{"formula": "MoSe2", "case": "2D slab", "xc": "PBE0@PBE", "calculated E_gap [eV]": 2.74}
{"formula": "TaSiC2", "sg": "R3m", "case": "-2.4% [1-100] uniaxial strain", "xc": "PBE", "calculated E_gap [eV]": 0.00}
{"formula": "Sc2AlInN4", "sg": "Pmmm", "xc": "PBEsol", "calculated E_gap [eV]": 0.78}
{"formula": "Cd5ZnS6", "sg": "R3", "case": "(0001)-plane biaxial strain: -3%", "xc": "GLLB-SC", "calculated E_gap [eV]": 2.46}
{"formula": "NaTaS3", "sg": "R3c", "xc": "HSE06", "calculated E_gap [eV]": 1.42}
{"formula": "Sn2GeSeTe2", "sg": "P-3m1", "case": "(0001)-plane biaxial strain: -1.6%", "xc": "BLYP", "remark": "doubtful: the gap is so narrow that the bands may be crossed or inverted", "calculated E_gap [eV]": 0.13}
{"formula": "CoRuGeSi", "sg": "P4mm", "case": "-3% biaxial strain in the (110) plane", "xc": "LDA", "calculated E_gap [eV]": 0.00}
{"formula": "In2S3", "sg": "R-3m", "case": "+1% [1-100] uniaxial strain", "xc": "PBE+D3(BJ)", "calculated E_gap [eV]": 0.48, "expt.": "unstrained In2S3 (β, I41/amd): band gap 2.0 eV"}
{"formula": "Bi2O2Se", "sg": "I4/mmm", "case": "(110)-plane biaxial strain: +3.6%", "xc": "GW (G0W0@PBE)", "calculated E_gap [eV]": 0.95}
{"formula": "La2FeVS6", "sg": "Fm-3m", "xc": "HSEsol", "calculated E_gap [eV]": 0.00}
{"formula": "CuP2", "sg": "P21/c", "xc": "HSE06+D3(BJ)", "calculated E_gap [eV]": 1.45, "expt.": "band gap 1.51 eV (optical absorption edge at room temperature)"}
{"formula": "zinc-blende ScN", "sg": "F-43m", "xc": "HSEsol", "calculated E_gap [eV]": 3.58, "expt.": "ScN (Fm-3m): band gap 0.9 eV"}
{"formula": "GeHfO3", "sg": "I4/m", "case": "at a pressure of 0.5 GPa", "xc": "revTPSS", "calculated E_gap [eV]": 2.16}
{"formula": "BiSbSe3", "sg": "Cc", "case": "+2% biaxial strain in the (100) plane", "xc": "WC", "calculated E_gap [eV]": 0.16}
{"formula": "HfSSe", "sg": "P3m1", "xc": "rev-vdW-DF2", "calculated E_gap [eV]": 0.67}
{"formula": "GdCuZn", "sg": "Imm2", "xc": "LDA", "calculated E_gap [eV]": 0.00}